Formula	Space group	Case	Functional	Result	experimental value
CsCuSe	Cmcm, orthorhombic	-	r2SCAN	unit cell dimension a 5.537 Å; b-axis length 15.48 Å; c-axis lattice parameter 5.146 Å	-
SrY$_{2}$Ag$_{2}$Al$_{7}$	C2/m, monoclinic	-	r2SCAN	unit cell dimension a 9.727 Å; b-axis length 5.616 Å; c-axis lattice parameter 9.406 Å	-
ordered Ga$_{2.5}$Al$_{1.5}$N$_{3}$P	Cm, monoclinic	B$_\text{Al}$ (site 3 of 3), site fraction 1/6	r2SCAN	unit cell dimension a 12.36 Å; b-axis length 3.291 Å; c-axis lattice parameter 11.40 Å; average distance from the dopant site to its 3 nearest neighbors 1.702 Å; relative change in volume per atom -2.756 %	-
wurtzite InP	-	Ag$_\text{In}$, site fraction 1/24	r2SCAN	unit cell dimension a 4.159 Å; c-axis lattice parameter 6.837 Å; average distance from the dopant site to its 4 nearest neighbors 2.478 Å; relative change in volume per atom -0.551 %	-
InGa2Al3As6	R3	Sn substituting for As (site 3 of 4), 1 in 24	r2SCAN	unit cell dimension a 7.043 Å; c-axis lattice parameter 20.08 Å; average distance from the dopant site to its 4 nearest neighbors 2.596 Å; relative change in volume per atom 1.216 %	-
Hf$_{2}$Ti$_{3}$CN$_{4}$	I4mm, tetragonal	O$_\text{N}$ (site 2 of 4), site fraction 1/20	r2SCAN	unit cell dimension a 3.103 Å; c-axis lattice parameter 22.05 Å; average distance from the dopant site to its 6 nearest neighbors 2.317 Å; relative change in volume per atom 0.129 %	-
diamond-cubic Ge	Fd-3m, cubic	Mg$_\text{Ge}$, site fraction 1/54	r2SCAN	unit cell dimension a 5.690 Å; average distance from the dopant site to its 4 nearest neighbors 2.537 Å; relative change in volume per atom 0.826 %	-
L12-ordered Au$_{3}$Cu	-	Cd$_\text{Au}$, site fraction 1/24	r2SCAN	unit cell dimension a 4.018 Å; average distance from the dopant site to its 12 nearest neighbors 2.853 Å; relative change in volume per atom 0.454 %	-
Ba2SrTaO6	P21/c	-	r2SCAN	unit cell dimension a 6.164 Å; b-axis length 6.140 Å; c-axis lattice parameter 10.57 Å	-
ordered Ga$_{2.5}$Al$_{0.5}$NAs$_{2}$	P3m1, trigonal	-	PBEsol	unit cell dimension a 3.746 Å; c-axis lattice parameter 18.48 Å	-
FrScSe$_{2}$	P6$_{3}$/mmc, hexagonal	Rb$_\text{Fr}$, site fraction 1/8	r2SCAN	unit cell dimension a 4.059 Å; c-axis lattice parameter 16.71 Å; average distance from the dopant site to its 6 nearest neighbors 3.543 Å; relative change in volume per atom -0.918 %	-
rock-salt HfN	Fm-3m	Au substituting for Hf, 1 in 27	r2SCAN	unit cell dimension a 4.538 Å; average distance from the dopant site to its 6 nearest neighbors 2.447 Å; relative change in volume per atom 0.876 %	-
YSc7N8	P4/mmm	-	r2SCAN	unit cell dimension a 3.228 Å; c-axis lattice parameter 18.18 Å	-
ZnAl$_{2}$O$_{4}$ spinel	-	Ag$_\text{Al}$, site fraction 1/8	HSE06	unit cell dimension a 8.174 Å; average distance from the dopant site to its 6 nearest neighbors 2.119 Å; relative change in volume per atom 3.484 %	-
TiTa$_{4}$Mo$_{5}$	P4/mmm, tetragonal	Hf$_\text{Ti}$, site fraction 1/4	r2SCAN	unit cell dimension a 3.213 Å; c-axis lattice parameter 16.06 Å; average distance from the dopant site to its 8 nearest neighbors 2.805 Å; relative change in volume per atom 0.701 %	-
TiPtSi	Pnma, orthorhombic	-	r2SCAN	unit cell dimension a 6.358 Å; b-axis length 3.796 Å; c-axis lattice parameter 7.347 Å	a = 6.336, b = 3.802, c = 7.337 Å (powder XRD, on the paper's own axes)
NbCo$_{2}$Cu	Fm-3m, cubic	Ag$_\text{Cu}$, site fraction 1/8	r2SCAN	unit cell dimension a 5.824 Å; average distance from the dopant site to its 8 nearest neighbors 2.583 Å; relative change in volume per atom 1.341 %	-
calcium titanate-type MgAl$_{2}$O$_{4}$	-	Mn$_\text{Mg}$, site fraction 1/6	HSE06	unit cell dimension a 2.781 Å; b-axis length 9.181 Å; c-axis lattice parameter 9.385 Å; average distance from the dopant site to its 6 nearest neighbors 2.179 Å; relative change in volume per atom 0.843 %	-
Ca3Mg8La	R3m	-	PBEsol	unit cell dimension a 6.157 Å; c-axis lattice parameter 30.22 Å	-
ordered GaP$_{0.25}$As$_{0.5}$Sb$_{0.25}$	P-42m, tetragonal	Ge$_\text{As}$, site fraction 1/8	r2SCAN	unit cell dimension a 5.737 Å; c-axis lattice parameter 5.719 Å; average distance from the dopant site to its 4 nearest neighbors 2.435 Å; relative change in volume per atom -0.028 %	-
La$_{5}$Y$_{3}$S$_{8}$	R-3m, rhombohedral	-	r2SCAN	unit cell dimension a 8.093 Å; c-axis lattice parameter 20.17 Å	-
RhSn$_{2}$	I4/mcm, tetragonal	-	r2SCAN	unit cell dimension a 6.433 Å; c-axis lattice parameter 5.712 Å	a = 6.412, c = 5.655 Å (high-temperature form, CuAl2 type (C16), X-ray diffraction)
Mn$_{2}$Co$_{4}$AlGe	R-3m, rhombohedral	Mg$_\text{Mn}$, site fraction 1/8	r2SCAN	unit cell dimension a 4.020 Å; c-axis lattice parameter 19.69 Å; average distance from the dopant site to its 8 nearest neighbors 2.512 Å; relative change in volume per atom 0.674 %	-
hexagonal Gd2O3	P-3m1	Bi substituting for Gd, 1 in 12	PBEsol	unit cell dimension a 3.712 Å; c-axis lattice parameter 5.861 Å; average distance from the dopant site to its 7 nearest neighbors 2.474 Å; relative change in volume per atom 0.967 %	-